Simulation summary

According to SevenNet-l3i5+D3(BJ) (machine-learned potential), AgBiOS (P4/nmm) has a volume of 17.5 Å3/atom.
At the PBEsol level, Ta2Ru5Co (P4/mmm) shows a volume of 13.9 Å3/atom.
At the HSE06+D3(BJ) level, HfTaSe (P4/nmm) shows a volume of 18.5 Å3/atom.
According to PBEsol, Sr3Na3AsPSb (P-6) has a volume of 27.3 Å3/atom.
Measurements on Rb5Au3O2 (Pbam) find a volume of 29.92 Å³/atom (diffraction). At the PET-MAD-S 1.6+D3(BJ) (machine-learned potential) level, Rb5Au3O2 (Pbam) shows a volume of 29.0 Å3/atom.
In experiments on Ni2Si (P63/mmc), the volume is 10.51 Å³/atom (diffraction). According to r2SCAN, the nickel silicide Ni2Si (Pmmn) has a volume of 10.8 Å3/atom.
According to HSE03, the Ni-Pt-Ag-Cu compound Ni2PtAgCu4 (Pmm2) has a volume of 12.7 Å3/atom.
At the r2SCAN level, the Ta-Ni-Pd-Al compound Ta2NiPd11Al2 (I4/mmm) shows a volume of 14.6 Å3/atom.
According to SevenNet-0 (machine-learned potential), TiNi8 (I4/mmm) has a volume of 11.0 Å3/atom.
According to PET-MAD-S 1.6 (machine-learned potential), Al4Cu4Pd4Ti2ZrHf (I-42m) has a volume of 14.9 Å3/atom.
According to EAM (force field), the Ta-Ni compound Ta5Ni8 (R-3m) has a volume of 13.5 Å3/atom.
According to MACE-MPA-0 (machine-learned potential), the cesium potassium silver arsenide Cs3KAg2As2 (Pm) has a volume of 36.4 Å3/atom.
According to MACE-MPA-0 (machine-learned potential), the Sc-Ag compound Sc2Ag (C2/m) has a volume of 22.3 Å3/atom.
At the MACE-MPA-0 (machine-learned potential) level, Ga3AlRu4Mn4Nb4 (P-43m) shows a volume of 14.5 Å3/atom.
At the PBEsol level, the barium platinum boride BaPt4B4 (I4/m) shows a volume of 13.9 Å3/atom.
At the PBEsol level, YNiZn3 (P21/m) shows a volume of 16.3 Å3/atom.